DFT results

r2SCAN+rVV10 gives C6H6ClNO2S [Cc, no. 9] a volume per atom of 11.0 Å³ per atom. In experiments on it, the volume is 11.77 Å³/atom (299 K, diffraction).
DFT-r2SCAN gives Ca2Pt7CuP3 [I-4m2] a density of states at the Fermi energy of 0.31 per eV per atom.
DFT-r2SCAN predicts that NbCuSi [I4/mmm, no. 139] has a modulus of elasticity in shear of 110 GPa, a Young's modulus of elasticity of 277 GPa, a Poisson's ratio (μ) of 0.26, a mass density of 7.32 g/cm³, an inverse volume compressibility of 194 GPa and a universal anisotropy index A^U of 0.30.
DFT-r2SCAN predicts that Mn2Co4Zn3 [P-3m1, no. 164] has an Im ε_inter at ħω = 3 eV of 16 and an Im ε_inter at ħω = 5 eV of 6.3.
DFT-r2SCAN predicts that InNbF6 [Fm-3m, no. 225] has an In 5s orbital occupancy per atom of 1.9, an occupied In 5s band center relative to the valence band maximum of -0.50 eV, an In 5p orbital occupancy per atom of 0.3, an occupied In 5p band center relative to the valence band maximum of -4.78 eV, a Nb 4d orbital occupancy per atom of 2.2 and an occupied Nb 4d band center relative to the valence band maximum of -5.62 eV.
DFT-r2SCAN predicts that SrMgIrGe2 [I-4m2, no. 119] has a 4d-projected local density of states at the Fermi level per eV per strontium atom of 0.55, a 5d-projected local density of states at the Fermi level per eV per iridium atom of 1.13, a 4s-projected local density of states at the Fermi level per eV per germanium atom of 0.046 and a 4p-projected local density of states at the Fermi level per eV per germanium atom of 0.55.
DFT-r2SCAN gives CrPt9Sn2 [P4/mmm, no. 123] an average partial charge on chromium by Bader partitioning of 1.19 e, an average partial charge on platinum by Bader partitioning of -0.41 e and an average partial charge on tin by Bader partitioning of 1.24 e.
DFT-r2SCAN gives Cs2AuF4 [P4/mmm, no. 123] an average Bader volume of Cs of 34.4 Å³, an average Bader volume of Au of 22.6 Å³ and an average Bader volume of F of 16.5 Å³.
r2SCAN+SOC predicts that ethylene glycol (C2H6O2) has a hole-band spin splitting of 1 meV and a spin splitting of the conduction band of 0.00 meV.
DFT-r2SCAN predicts that Ni12PtGa3 [P4/mmm, no. 123] has an average Bader volume of Ni of 10.9 Å³, an average Bader volume of Pt of 16.3 Å³ and an average Bader volume of Ga of 11.1 Å³.
DFT-r2SCAN gives Ir4Cu2B3 [Amm2, no. 38] an Im ε_inter at ħω = 3 eV of 17 and an Im ε_inter at ħω = 5 eV of 9.9.
r2SCAN+rVV10 gives Hg3ZrS2Cl6 [P21/c, no. 14] a hole density-of-states effective mass of 4.8 m0, a valence band effective density of states Nv at room temperature of 2.6e+20 cm^-3 and an energy offset between the first and second valence bands of 0.00 eV.
DFT-r2SCAN predicts that La5TaN6 [C2/m, no. 12] has a L* value of 54, a color coordinate a* of -1, a CIELAB b* of -6 and a C* of 6.
r2SCAN+rVV10 predicts that tetragonal perovskite CsPbIBr2 [P4/mbm, no. 127] has a Cs 5p orbital occupancy per atom of 6.0, an occupied Cs 5p band center relative to the valence band maximum of -7.93 eV, a Pb 6s orbital occupancy per atom of 2.0, an occupied Pb 6s band center relative to the valence band maximum of -7.18 eV, a Pb 6p orbital occupancy per atom of 1.5 and an I 5p orbital occupancy per atom of 5.4.
DFT-r2SCAN predicts that LaRhCuGa2 [I-4m2, no. 119] has an Im ε_inter at ħω = 0.5 eV of 104, an Im ε_inter at ħω = 0.75 eV of 67, an Im ε_inter at ħω = 1 eV of 29, an Im ε_inter at ħω = 1.25 eV of 16, an Im ε_inter at ħω = 1.5 eV of 11 and an Im ε_inter at ħω = 2 eV of 12.
r2SCAN+rVV10 predicts that La3CSe2 [C2/c] has a Drude plasma frequency of 3.13 eV, an rms Fermi velocity ⟨v_F²⟩^(1/2) of 5.33 ×10⁵ m/s, an interconnect figure of merit ρλ of 27.3 ×10⁻¹⁶ Ω m², a minimum plasma energy ħω_p of 2.90 eV, a largest intraband plasma frequency of 3.24 eV and a ρλ along the most favorable axis of 25.2 ×10⁻¹⁶ Ω m².